DFT results

compound, space group, system, experiment, functional, remark, result
As4SeS4, "C2/c, no. 15", -, -, r²SCAN, -, ΔE_f -0.1 eV per atom
Mg2Zn3Si4As9, "C2, no. 5", -, -, r²SCAN, -, cell volume per atom 22 Å³ per atom
Sr2AuSi3, "Fmmm, no. 69", -, -, "r²SCAN, from the optical spectrum", -, plasma frequency ω_p of the free electrons 1.75 eV
Li2SiN2, "I-42d, no. 122", -, -, the Bethe-Salpeter equation (on r²SCAN's bands), -, BSE binding energy of the lowest singlet exciton 0.442 eV; splitting between the lowest singlet and the lowest bright exciton 0.000 meV; total oscillator strength f_tot of the first bright exciton 3.58 per nm³; exciton singlet–triplet splitting 41.4 meV
Mg4PdPt3, P4/mmm, -, -, r²SCAN, -, density 10.56 g/cm³; energy relative to competing phases 0 meV/atom; cohesive energy E_c 4.37 eV per atom; density of states at the Fermi energy 0.20 per eV per atom
CaSiN2, Pca21, -, -, r²SCAN+rVV10, -, total magnetic moment per atom 0.0 μB per atom
LiYF4, I41/a, -, -, r²SCAN, -, r2SCAN electronic dielectric constant 2.24
Pb3O2(CO3), "Pnma, no. 62", -, -, r²SCAN, -, computed minimum direct band gap 2.99 eV; computed E_g (with SOC) 2.67 eV
BaThAlP3, "Cmcm, no. 63", -, -, r²SCAN+rVV10, -, density 5.06 g/cm³; energy relative to competing phases 38 meV/atom; cohesive energy E_c 5.11 eV per atom
Na2Dy3O(BO3)3, "Cm, no. 8", -, -, r²SCAN, 4f moments left out, total magnetic moment per atom 0.0 μB per atom
BaTeO3 (barium tellurite), "P-1, no. 2", -, -, r²SCAN, -, total magnetic moment per atom 0.0 μB per atom
RbCdSb, "P213, no. 198", -, -, r²SCAN, -, ΔE_f -0.5 eV per atom
NdOBr, P4/nmm, -, volume = 20.49 Å³/atom (diffraction), r²SCAN+rVV10, -, cell volume per atom 20 Å³ per atom
BeSn2F6, C2, -, -, r²SCAN+rVV10, -, static dielectric constant 10
La2ZnO2S2, P42/nmc, -, -, r²SCAN, -, cell volume per atom 19 Å³ per atom
Li2SnGeO4, "Cm, no. 8", -, -, GGA-PBEsol, -, total magnetic moment per atom 0.0 μB per atom
Zr4TiTe4, "I4/m, no. 87", "wavelength: 633, thickness: 10", -, "r²SCAN, from the optical spectrum", -, plasma frequency ω_p of the free electrons 2.56 eV
RbNbOBr4, C2, -, -, HSE, -, computed band gap 2.9 eV
pyrite-type MgSe2, -, -, -, r²SCAN, -, density 4.46 g/cm³; energy relative to competing phases -12 meV/atom; cohesive energy E_c 3.25 eV per atom
BeSi2CN2, "Cm, no. 8", -, -, r²SCAN, -, total magnetic moment per atom 0.0 μB per atom
LaBi, Fm-3m, -, "resistivity = 76 μΩ cm (single crystal, 298 K)", GGA-PBEsol, -, ρ(300 K) 39 μΩ·cm
YAuAl, "Pnma, no. 62", -, -, r²SCAN, -, computed band gap 0.0 eV
Li3Sn, "Fm-3m, no. 225", -, -, r²SCAN, -, logarithmic average phonon frequency ω_log in r2SCAN 14.9 meV; defect-free London length λ_L with the r2SCAN functional 40 nm; clean-limit coherence length (r2SCAN) 1620 nm; electron–phonon coupling constant times mean square phonon energy in r2SCAN 277 meV²
Li2Si3O7 (lithium trisilicate), "Pbcm, no. 57", -, -, r²SCAN+rVV10, -, static dielectric constant 5